Simulation summary

SevenNet-l3i5 (machine-learned potential) predicts that KAgO2 in Cmcm has a volume per atom of 20 Å^3/atom.
r2SCAN predicts that WMoP2Sb2 in Cm ((001) in-plane biaxial strain of -1.2%) has a volume per atom of 18 Å^3/atom.
Experimentally, SrO (Fm-3m) has a volume of 17.01 Å³/atom (diffraction). MACE-MPA-0 (machine-learned potential) gives zinc-blende SrO in F-43m a volume per atom of 23 Å^3/atom.
r2SCAN predicts that CdZn5Te6 in P3m1 has a volume per atom of 30 Å^3/atom.
PET-OMAD-S (machine-learned potential) predicts that Sc4AuAg2In in R-3m has a volume per atom of 20 Å^3/atom.
rev-vdW-DF2 gives P4SeO7 in P-1 (at p = 4 GPa) a volume per atom of 13 Å^3/atom.
When unstrained LaGa2 (P6/mmm) is measured, the volume is 23.72 Å³/atom (293 K, diffraction). LDA predicts that LaGa2 in P6/mmm (+1% uniaxial strain parallel to [1-100]) has a volume per atom of 23 Å^3/atom.
r2SCAN gives KAcCl4 in Fd-3m a volume per atom of 31 Å^3/atom.
MACE-MPA-0 (machine-learned potential) gives TiPdPb in F-43m a volume per atom of 21 Å^3/atom.
Experimentally, Fe (Im-3m) has a volume of 11.73 Å³/atom (diffraction). LDA predicts that bcc Fe in Im-3m has a volume per atom of 10 Å^3/atom.
PBEsol gives Ga4N2PAs in P3m1 (P3m1-ordered, unlike-pair fraction 10%) a volume per atom of 16 Å^3/atom.
PET-OMat-S (machine-learned potential) gives Pb3SeTe2 in Cmmm (at p = 4 GPa) a volume per atom of 28 Å^3/atom.
vdW-DF2 predicts that Nb8Cu in I4/mmm has a volume per atom of 19 Å^3/atom.
In the lab, GeTe (Fm-3m) shows a volume of 26.81 Å³/atom (diffraction). r2SCAN+D3(BJ) gives GeTe in Pmma a volume per atom of 34 Å^3/atom.
In experiments on unstrained SrRuO3 (Pnma), the volume is 12.08 Å³/atom (diffraction). PBEsol predicts that SrRuO3 in I4/mcm ((100) in-plane biaxial strain of +2.4%) has a volume per atom of 12 Å^3/atom.
EAM (force field) predicts that Pt2Cu3Al2 in R3m (remark: doubtful: it relaxed to a cell whose proportions differ from the given one's by over 8%) has a volume per atom of 14 Å^3/atom.
rSCAN gives HfRu2Cu in P4/mmm a volume per atom of 15 Å^3/atom.
PBEsol predicts that Sr6In2O in Fm-3m (+0.5% uniaxial strain parallel to [111]) has a volume per atom of 33 Å^3/atom.
HSE06 predicts that Ba2Y2O4IBr in P4mm has a volume per atom of 24 Å^3/atom.
r2SCAN gives HfRhPb in Pnma (-0.75% uniaxial strain parallel to [100]) a volume per atom of 20 Å^3/atom.
PET-OMat-S (machine-learned potential) gives Au2InBi2 in P6_3/mmc (at p = 8 GPa) a volume per atom of 24 Å^3/atom.
Experiment gives Cs2KCrF6 (Fm-3m) a volume of 18.25 Å³/atom (diffraction). MACE-MPA-0 (machine-learned potential) predicts that Cs2KCrF6 in Fm-3m has a volume per atom of 20 Å^3/atom.
r2SCAN predicts that TaNb5P6 in Amm2 (-1% biaxial strain in the (100) plane) has a volume per atom of 16 Å^3/atom.
r2SCAN gives CaCoCuSi2 in I-4m2 (remark: doubtful: a missing or small moment may come from starting with too little spin, or none) a volume per atom of 15 Å^3/atom.